Within SevenNet-0 (machine-learned potential), LiSbSe2(010) (space group Cm, No. 8) (film 5.7 angstroms in thickness) (remark: doubtful) is found to have a surface energy per unit area of 0.1 J/m2.

C substituting for N (next to 3 Si) in Ge3Si3N8 (space group P-6) (12.5% C) was studied in HSE06, where its calculated E_gap (HOMO-LUMO) equals 0.000 eV.

Within rSCAN, the (100) surface of BaHCl (space group P4/nmm) (4.4 Å film) is found to have an electron affinity χ of 1.5 eV.

The (100) face of ZrSe2 (zirconium(IV) selenide) (space group P21/c, No. 14) (film 6.4 angstroms in thickness) was studied in PBEsol, where its valence band maximum below the vacuum level equals 5.1 eV. In the lab, ZrSe2 (P-3m1) shows an ionisation energy of 6.12 eV (single crystal, (001) face, photoemission).

Within PBEsol, CoTiLiNaO4 (space group Cm, No. 8) is found to have a magnetic moment per atom of 0.4 μB/atom.

ordered Sc0.5In0.5N (space group Pmm2, No. 25) was studied in PBEsol, where its VRH shear modulus G equals 115.8 GPa, its E_Hill equals 289.7 GPa, its Poisson's ratio (Voigt–Reuss–Hill average) equals 0.251, its polycrystalline longitudinal elastic wave velocity vl equals 7.296 km s⁻¹, its speed of sound (shear waves, polycrystal) equals 4.205 km s⁻¹ and its Debye temperature ΘD from the average sound velocity equals 608.7 K.

Within PBE, the (110) face of orthorhombic tridymite (silicon(IV) oxide) (space group C2221, No. 20) (film 4.4 angstroms in thickness) is found to have an electron affinity χ of 2.9 eV. In the lab, SiO2 (amorphous) shows an electron affinity of 0.9 eV (300 K, approximate).

The (001) face of zincospiroffite (Zn2Te3O8) (film 17.3 angstroms in thickness) was studied in HSE06@PBE, where its calculated bandgap energy equals 4.8 eV. In the lab, bulk Zn2Te3O8 (C2/c) shows a band gap of 3.75 eV (single crystal, optical absorption).

The (111) surface of vacancy-ordered double perovskite Cs2TeCl6 (space group Fm-3m) (6.2 Å film) was studied in PBEsol, where its valence band maximum below the vacuum level equals 6.1 eV.

Within BLYP, rock salt scandium monosulphide(110) (space group Fm-3m, No. 225) (film 10.9 angstroms in thickness) is found to have an electron work function of 2.5 eV.

CdCaF4 (space group Pmmn, No. 59) was studied in GLLB-SC, where its average electron effective mass equals 0.69 m0.

Ga4PNAs2 (space group Pm) was studied in GFN1-xTB (tight binding), where its mean atomic volume equals 21 Å3/atom.

A two-dimensional (2D) nanosheet of ordered Hf0.75Zr0.25Se2 was studied in PBE, where its valence band maximum below the vacuum level equals 5.6 eV.

Within PBEsol, a sheet of CrBr3 is found to have a calculated bandgap energy of 1.4 eV.

Within revPBE+D3(BJ), the (110) surface of zinc-blende AlP (space group F-43m) (11.6 Å film) (remark: doubtful: it includes the strain energy of another functional's geometry) is found to have a surface energy per unit area of 1.3 J/m2.

GaAl5AsP5 (space group Pmm2) was studied in r2SCAN, where its calculated bandgap energy equals 1.8 eV.

Within LDA, a neutral indium-site vacancy in InTe (indium(II) telluride) (space group P63/mmc, No. 194) (tellurium-rich, 32 atoms/cell) (remark: doubtful: it includes the strain energy of another functional's geometry) is found to have a defect formation enthalpy ΔHf of 1.5 eV.

Within PBE, chalcopyrite zinc germanium diphosphide is found to have a lattice parameter a of 5.500 Å, a unit-cell parameter c of 10.84 Å, a crystallographic density Dx of 4.049 g cm⁻³, an avg. NN distance rNN of 2.365 Å and a shortest nearest-neighbor distance of 2.360 Å. As measured, ZnGeP2 (I-42d) has a = 5.46, c = 10.71 Å (chalcopyrite, 298 K) and a density of 4.17 g/cm³ (chalcopyrite).

Within r²SCAN+D3(BJ), a two-dimensional (2D) nanosheet of Sn3MgO4 (space group Pmm2, No. 25) (thickness 1 layer) (remark: doubtful) is found to have a valence band maximum below the vacuum level of 5.7 eV.

Within r2SCAN, a two-dimensional (2D) nanosheet of SnTi2ZrTe8 (space group P2/m, No. 10) (thickness 1 layer) (remark: doubtful: it includes the strain energy of another functional's geometry) is found to have an E_form of -0.6 eV atom⁻¹.

Within LDA, Mo2WSi6(001) (space group C222, No. 21) (film 6.6 angstroms in thickness) (remark: doubtful: it includes the strain energy of another functional's geometry) is found to have a surface energy per unit area of 2.4 J/m2.

Within PET-OMAD-S (machine-learned potential), PbBaGe2 (space group C2/m, No. 12) is found to have a bulk modulus B of 37 GPa.

A tantalum substitutional on hafnium in NbHfS4 (space group P-3m1, No. 164) (1 of 4 replaced) was studied in LDA (remark: doubtful), where its density of electronic states g(E) within roughly 0.4 eV on either side of the Fermi level equals 0.424 states/eV per atom.

Within PBEsol, S substituting for Br in RuIrBr6 (space group P-31m) (1 in 18) is found to have a density of electronic states g(E) within roughly 0.4 eV on either side of the Fermi level of 0.498 states/eV per atom.

ordered Ba2RuTa0.5Nb0.5O6 (space group I4/mmm, No. 139) was studied in PBEsol, where its mean atomic volume equals 13 Å3/atom.

Within LAK, a tantalum substitutional on hafnium in Hf2Al4C5 (space group C2/m, No. 12) (1 of 6 replaced) (remark: doubtful: it includes the strain energy of another functional's geometry) is found to have a substitution energy of 0.8 eV.

The (11-20) surface of 1H-CaAlSi (space group P-6m2) (4.2 Å film) was studied in PBEsol, where its avg. NN distance rNN equals 2.633 Å, its vertical distance between the film's topmost and bottommost nuclei equals 2.480 Å and its shortest nearest-neighbor distance equals 2.402 Å.

Cr2CN(0001) (space group P-3m1, No. 164) (film 8.1 angstroms in thickness) was studied in PBE, where its magnetic moment per atom equals 0.0 μB/atom.

Within LDA, ordered Mg0.5Zn0.5SiO3 (space group R3, No. 146) is found to have a lattice parameter a of 4.719 Å and a unit-cell parameter c of 13.54 Å.

Within PET-OMat-S+D3(BJ) (machine-learned potential), TaCu3Te2Se2 (space group Cmm2, No. 35) is found to have a mixing enthalpy with respect to P-43m Cu3TaTe4 and P-43m Cu3TaSe4 of -0.470 meV/atom.

B20 manganese silicide(001) (space group P213, No. 198) (film 6.8 angstroms in thickness) was studied in PW91, where its electron work function equals 4.3 eV.

Within HSE06@PBE, Sn2HfS5Se (space group Cm, No. 8) is found to have a calculated bandgap energy of 1.2 eV.